{"compound": "monoclinic intermetallic La₂NbAg", "space_group": "P2/c, No. 13", "method": "r²SCAN", "cell volume per atom [Å³ per atom]": 28}
{"compound": "hexagonal manganese rhodium germanide MnRhGe", "space_group": "P6₃/mmc, No. 194", "experimental value": "MnRhGe (Ima2): volume 14.71 Å³/atom (diffraction)", "method": "r²SCAN", "cell volume per atom [Å³ per atom]": 14}
{"compound": "monoclinic PbMgCd₄O₂(OH)₆F₄", "space_group": "Pm, No. 6", "method": "r²SCAN+rVV10", "cell volume per atom [Å³ per atom]": 11}
{"compound": "triclinic Sr₂RuIO₆", "space_group": "P1̄, No. 2", "method": "r²SCAN", "cell volume per atom [Å³ per atom]": 16}
{"compound": "HfWRu", "space_group": "P21/m", "method": "r²SCAN", "cell volume per atom [Å³ per atom]": 17}
{"compound": "Cs3AuO", "space_group": "P63/mmc", "experimental value": "volume 37.49 Å³/atom (diffraction)", "method": "r²SCANh", "cell volume per atom [Å³ per atom]": 38}
{"compound": "Mg6IrO8", "space_group": "Fm-3m", "method": "r²SCAN", "cell volume per atom [Å³ per atom]": 10}
{"compound": "orthorhombic indium carbide In₈C", "space_group": "Pmma, No. 51", "method": "r²SCAN", "cell volume per atom [Å³ per atom]": 25}
{"compound": "Nb5Co4Ge", "space_group": "C2/m", "method": "r²SCAN", "cell volume per atom [Å³ per atom]": 15}
{"compound": "triclinic intermetallic Cs₄AuInSn₃", "space_group": "P1, No. 1", "method": "HSEsol", "cell volume per atom [Å³ per atom]": 50}
{"compound": "hexagonal radium rhodium copper hydride RaRhCuH₆", "space_group": "P6₃/m, No. 176", "method": "r²SCAN+rVV10", "cell volume per atom [Å³ per atom]": 11}
{"compound": "tetragonal lithium vanadium nitride Li₂VN₂", "space_group": "P4₂/nmc, No. 137", "method": "r²SCAN", "cell volume per atom [Å³ per atom]": 10}
{"compound": "Li4CoFeS4", "space_group": "I222", "method": "r²SCAN", "cell volume per atom [Å³ per atom]": 16}
{"compound": "hexagonal copper zinc oxide Cu₄ZnO₃", "space_group": "P6₃/mmc, No. 194", "method": "r²SCAN", "cell volume per atom [Å³ per atom]": 10}
{"compound": "rhombohedral platinum iridium bromide PtIrBr₇", "space_group": "R3̄, No. 148", "method": "r²SCAN+rVV10", "cell volume per atom [Å³ per atom]": 27}
{"compound": "orthorhombic lanthanum gallium phosphide La₂GaP", "space_group": "Cmcm, No. 63", "method": "r²SCAN", "cell volume per atom [Å³ per atom]": 29}
{"compound": "Pd4H3", "space_group": "Pm-3m", "method": "r²SCAN", "cell volume per atom [Å³ per atom]": 10}
{"compound": "Lu2Fe4GeSiC2", "space_group": "Cm", "method": "r²SCAN", "cell volume per atom [Å³ per atom]": 14}
{"compound": "trigonal calcium cobalt phosphide CaCo₂P₂", "space_group": "P3̄m1, No. 164", "method": "r²SCAN", "cell volume per atom [Å³ per atom]": 16}
{"compound": "monoclinic strontium copper fluoride SrCu₂F₆", "space_group": "C2/c, No. 15", "method": "r²SCAN", "cell volume per atom [Å³ per atom]": 13}
{"compound": "monoclinic intermetallic HfMnZn₂", "space_group": "P2₁/m, No. 11", "method": "r²SCAN", "cell volume per atom [Å³ per atom]": 16}
{"compound": "monoclinic BAsO₃Se", "space_group": "P2₁, No. 4", "method": "r²SCAN+rVV10", "cell volume per atom [Å³ per atom]": 15}
{"compound": "tetragonal copper zinc oxide Cu₂ZnO₄", "space_group": "I4₁/a, No. 88", "method": "r²SCAN", "cell volume per atom [Å³ per atom]": 10}
{"compound": "orthorhombic intermetallic LaMoGa", "space_group": "Pmmn, No. 59", "method": "r²SCAN", "cell volume per atom [Å³ per atom]": 24}